Computed values

In3GaAs3Sb in Amm2 / DFT (LDA) / G_Hill 27.47 GPa / isotropic Young's modulus in the Voigt–Reuss–Hill (VRH) scheme 70.90 GPa / ν_VRH 0.290 / HV (empirical estimate) 4.148 GPa / polycrystalline P-wave velocity 4.045 km s⁻¹ / isotropic aggregate VS 2.198 km s⁻¹
In2GaAlO6 in P-6m2, +0.8% uniaxial strain along [0001] / DFT-PBEsol / calculated band-gap energy 1.76 eV
LuGaPb in Imma / r2SCAN+rVV10 (remark: doubtful: it includes the strain energy of another functional's geometry) / E_f -0.20 eV per atom
ZrTiO4 in Cmmm, -0.8% biaxial strain in the (100) plane / DFT-PBE / lowest zone-center optical phonon frequency (negative if imaginary) -173.3 cm^-1 / relative permittivity εr (electronic contribution, averaged over directions) 6.422 / polarization-averaged long-wavelength refractive index 2.534; vs experiment: ZrTiO4 (Pbcn): refractive index = 2.2 (film, at 500 nm)
Pd3Co3GeSi2 in P-6, ISPIN = 1 / DFT-PBEsol (remark: doubtful) / average DOS within approximately ±0.4 eV of the Fermi level 0.947 states/eV per atom
PtNi3Al4 in R3, at 3 GPa / DFT-PBEsol / average DOS within approximately ±0.2 eV of the Fermi level 0.248 states/eV per atom
Sc3CoC4 in Immm / DFT-PBE / crystallographic density Dx 4.521 g/cc / nearest-neighbor distance averaged over all atoms 1.873 Å / a-axis lattice constant 3.431 Å / lattice parameter b 4.332 Å / c 11.96 Å / ⟨dNN⟩ (Co site, 4-fold coordination) 2.060 Å; vs experiment: a = 3.395, b = 4.373, c = 11.993 Å (orthorhombic high-temperature phase, powder X-ray diffraction, on the paper's own axes)
In2SeS in R3m / PBE+D3(BJ) / E_f -0.53 eV per atom
CaCu3Pt4O12 in Im-3 / DFT-PBE / volume per atom 11.0 Å³ per atom; vs experiment: volume = 10.50 Å³/atom (diffraction)
Pb2HfRuO6 in C2/m / DFT-PBE / crystallographic density Dx 9.785 g/cc / nearest-neighbor distance averaged over all atoms 2.139 Å / a-axis lattice constant 9.919 Å / lattice parameter b 5.742 Å / c 5.776 Å / β (conventional cell) 125.4 degrees
RuNb3O8 in Immm / DFT (LDA) (remark: without LO-TO splitting) / highest-frequency Γ mode without LO–TO splitting 775 cm^-1
Ta3VO10 in Amm2 / WC / volume per atom 16.2 Å³ per atom